Simulation summary

ilmenite CdSnO3 (R-3), carriers: holes by PBEsol, with HSE06's band energies => acoustic scattering fraction of the p-type resistivity ρ_ac/ρ (nearest 5%) 10 %, density of states effective mass m*_d of holes from HSE06 bands 19.02 m_0
CdTiO3 (Pna21), (102) surface by r2SCAN => surface energy per unit area 1.20 J/m²
gamma-SeO2 (Pmc21) by r2SCAN+rVV10 => average volume per atom 13.9 Å³ per atom; vs experimental value: SeO2 (P42/mbc): volume 14.58 Å³/atom (139 K, diffraction)
ScZr2Bi (Cmcm, #63) by Eliashberg theory (on r2SCAN's linear response, with PBEsol's spin-orbit correction) => γ (r2SCAN, with SOC correction if any) 13.32 mJ/(mol K²), anisotropic Migdal–Eliashberg critical temperature T_c (r²SCAN, SOC-corrected where applicable) 1.2 K, electron-phonon coupling constant 0.48, superconducting transition temperature from isotropic Eliashberg theory 0.9 K, defect-free London length λ_L calculated with r2SCAN, including the spin-orbit correction if any 96 nm, ξ_clean (r²SCAN, incl. spin-orbit coupling correction, if any) 256 nm
Cd5OS4 (I-4m2, #119) by HSE06 => average volume per atom 23.3 Å³ per atom
Zn2TiO4 (Imma, #74) by r2SCAN => net spin moment 0.00 μ_B/atom
Cu2ScSe3 (C2/m, #12) by r2SCAN => formation energy from the elements -0.89 eV per atom
Zn3BeO4 (I-42m, #121) by a photodiode's simulation (drift-diffusion, with HSE06's gap and carriers and r2SCAN's spectrum) (remark: for evenly absorbed light, since the calculation absorbs none) => bandwidth (BW) as a photodiode 2.48 GHz, photodiode saturation current density 498.3 A/cm²
Ti6CO2 (P-31m, #162) by r2SCAN => formation energy from the elements -1.54 eV per atom
Li3Mg8Ag (110) surface (C2/m, #12) by r2SCAN => surface energy per unit area 0.77 J/m²
CaAl2P2 (P63/mmc, #194) by r2SCAN => theoretical density 2.43 g/cc, E_hull (compound itself excluded from the hull) 25 meV per atom, cohesive energy 4.10 eV per atom
NaBa2O (021) surface (Cmme, #67) by r2SCAN+rVV10 => work function 2.46 eV
Ti2NiSi2 (Immm) by r2SCAN => average volume per atom 13.8 Å³ per atom
orthorhombic BaI2 (Pnma), (010) surface by r2SCAN+rVV10 => surface energy per unit area 0.33 J/m²
Sm2SiO4Se (Pbcm, #57) by r2SCAN => formation energy from the elements -3.30 eV per atom
AgGaTe2 (I-42d, #122), temperature: 300 by PBEsol => κ_lat,c (300 K, BTE, PBEsol) 2.48 W/m·K; vs experimental value: thermal conductivity 1 W/(m K) (chalcopyrite, 300 K)
Ag2W2O7 (P-1, #2) by r2SCAN => r2SCAN-BTE κ_l ∥ a at 300 K 1.32 W/m·K, κ_L along b at 300 K (r2SCAN, phonon BTE) 1.07 W/m·K, lattice thermal conductivity along the c axis at 300 K (BTE, r2SCAN) 1.18 W/m·K, MFP below which phonons contribute 50% of κ_lat at 300 K (r²SCAN, BTE) 5.7 nm, average lattice thermal conductivity κ_L at 300 K without isotope scattering (Boltzmann transport equation, r2SCAN) 1.15 W/m·K, r2SCAN BTE 4ph share of heat-carrying phonon scattering at T = 300 K 19.8 %
La4InSb2 (I-42d), (211) surface by r2SCAN+rVV10 => surface energy per unit area 1.02 J/m²
BeCdSi2As4 (I-4, #82) by HSE06 => calculated direct band gap 1.84 eV
RbCO2N4 (P-1, #2) by a calculation of effective masses (r2SCAN on HSE06's structure, without spin-orbit coupling) (remark: or more) => effective electron mass m_n* in the direction of largest mass 50 m_0, m_h* along the heaviest direction 50 m_0
Gd2ZrO5 (Pnma, #62) by r2SCAN (remark: the magnetic order is undecided) => net spin moment 0.00 μ_B/atom
Be2Ge2Sb3P (C2, #5), carriers: both by HSE06 => effective mass m* of electrons along the axis of smallest mass from the HSE06 hybrid functional 0.23 m_0, HSE06 electron effective mass along the heaviest direction 0.73 m_0, assured DOS mass m_d* for electrons from HSE06 0.34 m_0, electron Fermi-surface complexity factor calculated with the HSE06 hybrid functional 1, assured HSE06 conduction-band complexity factor 1, minimum vertical separation between the two lowest conduction bands near the CBM (HSE06) 0.05 eV
In2S3 (R-3c) by HSE06 => calculated band-gap energy 1.39 eV; vs experimental value: In2S3 (β, I41/amd): band gap 2.1 eV (indirect)
Co7NiSi16 (Fm-3m) by r2SCAN => bulk elastic modulus 196 GPa
Zn5SeS4 (I-4m2) by HSE06 => average volume per atom 20.6 Å³ per atom
Sm2TlH2 (105) surface (I4/mmm, #139) by r2SCAN => surface energy per unit area 1.18 J/m²
GaTiOF5 (P1) by r2SCAN, at 300 K with vibrations => r2SCAN volume at 300 K including vibrational effects 12.90 Å³ per atom
zinc-blende BeO by Boltzmann equation in the hybrid HSE06 => off-diagonal fraction κ_OD/κ_L at 300 K from phonon Boltzmann transport at the HSE06 level 0.00 %, anisotropy factor κ_lat(max)/κ_lat(min) at T = 300 K from the BTE with the HSE06 hybrid functional 1.00, κ_L along the lowest-κ direction at 300 K (HSE06, BTE) 468.40 W/m·K, mean frequency-normalised phonon linewidth at 300 K from HSE06 Boltzmann transport 0.20 %, Tr(κ_ph)/3 at 300 K at the HSE06 level 468.4 W/m·K; vs experimental value: BeO (P63mc): thermal conductivity 2.2 W/(cm K) (ceramic, 99.5% BeO)
Zn2Si2AsP3 (001) surface (C2, #5) by r2SCAN => surface energy per unit area 1.01 J/m²
La2HfO5 (001) surface (Pnma, #62) by r2SCAN => surface energy per unit area 1.00 J/m²
RaAg2GeS4 (100) surface (I-42m, #121) by r2SCAN+rVV10 (remark: perhaps lowered by a distortion) => surface energy per unit area 0.47 J/m²
WRu2 (P21/m) by r2SCAN+rVV10 => average volume per atom 14.2 Å³ per atom